{"compound": "tetragonal Ag2GeHgTe4", "space_group": "I-4, #82", "system": "-0.75% (001) biaxial strain", "method": "LDA", "volume [Å^3/atom]": 30}
{"compound": "Rh2Sb", "space_group": "Fm-3m", "method": "r2SCAN", "volume [Å^3/atom]": 18, "expt.": "Rh2Sb (Pnma): volume 15.89 Å³/atom (diffraction)"}